Q: What does WC give for tetragonal Rb2VBr5 (I4mm) (-1.6% uniaxial strain along [001]) (remark: doubtful: the average over energy may be far from the value at the Fermi level itself, and can even change the other way)?
A: The D(E) averaged from about 0.2 eV below to about 0.2 eV above EF is 0.811 states/eV per atom.

Q: What does HSE06 give for tetragonal Cs3TeO4F (I4/mcm)?
A: The me* is 0.57 m₀.

Q: What does r²SCAN+D3(BJ) give for orthorhombic TaMoWReSe8 (Pmm2)?
A: The lattice parameter a is 3.361 angstrom, the cell length b is 12.69 angstrom, the cell parameter along the c axis is 5.783 angstrom, the theoretical density is 8.613 g/cm^3 and the mean nearest-neighbour distance is 2.525 angstrom.

When MgLa (Pm-3m) is measured, the volume is 31.17 Å³/atom (diffraction).
Task: estimate the HSE06 result for B2 MgLa (Pm-3m).
Answer: volume 31.8 Å³/atom

Task: estimate the LDA result for trigonal HfSnSe4 (P-3m1) (+2% biaxial strain in the (0001) plane) (remark: doubtful: the gap is so narrow that the bands may be crossed or inverted).
Answer: calculated lowest direct bandgap 0.931 eV

Task: estimate the LDA result for F (R-3m).
Answer: me* 1.87 m₀

Task: estimate the PBEsol result for grattarolaite (Fe3PO7) (R3m) (remark: not the ground state).
Answer: net magnetic moment μ 1.36 μB per atom

When TiO2 (I41/amd) is measured, the refractive index is 2.55 (anatase, visible).
Task: estimate the HSE06 result for anatase (TiO2).
Answer: strong-absorption onset (α = 10 μm⁻¹) 4.218 eV, index of refraction at 589 nm 2.265, extinction coefficient at 589 nm 0.000 and index of refraction at 193 nm 2.243

Q: What does HSE06 give for tetragonal SnPtO4 (I41md)?
A: The calculated energy band gap is 2.64 eV.

Q: What does EAM (force field) give for tetragonal FeNi5Al2 (I4/mmm) (remark: without LO-TO splitting)?
A: The highest optical phonon frequency at Γ is 341 cm⁻¹.

Task: estimate the rVV10 result for tetragonal GeSe2 (I-42d) (+2.4% biaxial strain in the (001) plane) (remark: doubtful: it relaxed to a cell whose proportions differ from the given one's by over 8%).
Answer: directionally averaged hole effective mass (harmonic mean) 0.360 m₀, energy difference ΔE with respect to the unstrained lattice 0.953 meV/atom and avg. in-plane stress (+ = tension) 0.259 GPa

Q: What does r2SCAN give for triclinic V2MoO8 (P1) (P1 order)?
A: The theoretical density is 3.868 g/cm^3, the mean nearest-neighbour distance is 1.714 angstrom, the lattice parameter a is 5.345 angstrom, the cell length b is 5.384 angstrom and the cell parameter along the c axis is 9.923 angstrom.

Q: What does r2SCAN give for orthorhombic Mg2Hg3SeSTe3 (C2221) (on the lattice of Mg2Cd3SeSTe3)?
A: The directionally averaged hole effective mass (harmonic mean) is 0.237 m₀.

Task: estimate the PET-OMAD-S (machine-learned potential) result for orthorhombic ZnGeAs2 (Pmm2).
Answer: ΔE relative to the I-42d configuration 18.06 meV/atom

Q: What does r2SCAN give for tetragonal Pt5AlGe (P4/mmm) (on the lattice of Pt5InGe)?
A: The c33 is 233.3 GPa, the c44 is 73.94 GPa, the νH is 0.328, the vL (polycrystal) is 4.037 km/s, the polycrystalline transverse sound velocity is 2.042 km/s and the θD^el is 268.6 K.

Q: What does HSE06 give for hexagonal HfCo7 (P-6m2) (remark: doubtful: it relaxed to a cell whose proportions differ from the given one's by over 8%)?
A: The D(E) averaged from about 0.2 eV below to about 0.2 eV above EF is 0.321 states/eV per atom, the electron spin polarization in an energy window around EF is -8.51 % and the maximum local spin moment is 2.119 Bohr magnetons.